First-principles data

Within DFT (PBEsol), wurtzite GaP (P63mc) is found to have a computed bandgap of 1.3 eV. Experimentally, GaP (P63mc) has a band gap of 2.19 eV (nanostructure, film, 10 K, photoluminescence excitation).

Within HSE06@PBE, tetragonal strontium magnesium tungstate (I4/m) is found to have a computed bandgap of 4.7 eV. Measurements on Sr2MgWO6 (I4/m) find an optical gap of 3.6 eV (at room temperature, from the onset of optical absorption).

rhombohedral ordered Ga1.5Al0.5O3 (R3) was studied in r²SCAN+rVV10, where its computed bandgap equals 3.7 eV. In the lab, Ga1.5Al0.5O3 (alloy, monoclinic beta, C2/m) shows a band gap of 5.15 eV (film, XPS energy loss onset).

Within HSE06@PBE, the trigonal CdHgZnS3 (11-20) surface (P3m1) (t_film = 4.0 Å) is found to have a computed bandgap of 2.9 eV.

orthorhombic BaSrZr2O6 (Cmmm) was studied in HSE06@PBE, where its computed bandgap equals 5.0 eV.

Within DFT-LDA, a two-dimensional (2D) nanosheet of HfSnTe4 is found to have a computed bandgap of 0.0 eV.

the orthorhombic Ga3Al2P4As (100) surface (Imm2) (t_film = 7.9 Å) was studied in HSE06@PBE, where its computed bandgap equals 2.0 eV.

Within DFT-LDA, NaTaSO2 (P4/mmm) is found to have a computed bandgap of 1.3 eV.

Within DFT (PBE), triclinic Al5InAs2P4 (P1) is found to have a computed bandgap of 1.5 eV.

Within DFT-LDA, the tetragonal HfZr2N3 (110) surface (I4/mmm) (t_film = 6.9 Å) is found to have a computed bandgap of 0.0 eV.

Within HSE06 hybrid DFT, the rhombohedral silicon carbide (11-20) surface (R-3m) (t_film = 13.9 Å) (remark: doubtful: the step to a band edge, which was taken from another method's bands, may not hold here) is found to have a computed bandgap of 0.2 eV. Experiment gives bulk SiC (6H, P63mc) a band gap of 2.86 eV (298 K, indirect).

wurtzite ZnTe (P63mc) was studied in HSE06@PBE, where its computed bandgap equals 2.2 eV. As measured, ZnTe (P63mc) has a band gap of 2.3 eV (nanostructure, micro-photoluminescence of single nanowires at room temperature).

Within DFT (PBE), orthorhombic ordered Zr0.5Ti0.5S2 (P21212) is found to have a computed bandgap of 0.6 eV.

Within DFT-LDA, a two-dimensional (2D) nanosheet of monoclinic nickel chromate (C2/m) (1 ML) is found to have a computed bandgap of 0.0 eV.

AlBAs2 (C2/m) was studied in DFT (PBE), where its computed bandgap equals 0.0 eV.

A two-dimensional (2D) nanosheet of orthorhombic ordered W0.5Mo0.5O3 (Pmn21) (1 ML) was studied in HSE06@PBE, where its computed bandgap equals 2.9 eV.

Within PBE0@PBE, a two-dimensional (2D) nanosheet of hexagonal gallium(II) sulfide (P63mc) (1 ML) is found to have a computed bandgap of 4.0 eV. In the lab, GaS (hexagonal layered, P63/mmc) shows an optical gap of 3.02 eV (few layers, film, 2 layers, UV-visible absorption spectroscopy).

Within r2SCAN meta-GGA, CuAu-ordered AlGaAs2 (P-4m2) is found to have a computed bandgap of 1.5 eV.

Within DFT-LDA, the B1 hafnium carbide (001) surface (t_film = 9.3 Å) is found to have a computed bandgap of 0.0 eV.

Cs2SiF6 (Fm-3m) was studied in HSE06@PBE, where its computed bandgap equals 9.4 eV.

Within LDA+U, rhombohedral Cr2F3Cl3 (R3) is found to have a computed bandgap of 2.7 eV.

Within r2SCAN meta-GGA, monoclinic Al3AsP2O12 (C2) is found to have a computed bandgap of 5.1 eV.

2H-WTe2 (P63/mmc) was studied in GLLB-SC, where its computed bandgap equals 1.2 eV. Experiment gives WTe2 (1T', 6-layer polytype) a band gap of 0.06 eV (quantum spin Hall monolayer on bilayer graphene/6H-SiC, ARPES).

the rhombohedral KYS2 (11-20) surface (R-3m) (t_film = 4.1 Å) was studied in HSE06@PBE, where its computed bandgap equals 4.1 eV. When KYS2 (R-3m) is measured, the band gap is 4.01 eV (doped, band edge in photoluminescence excitation).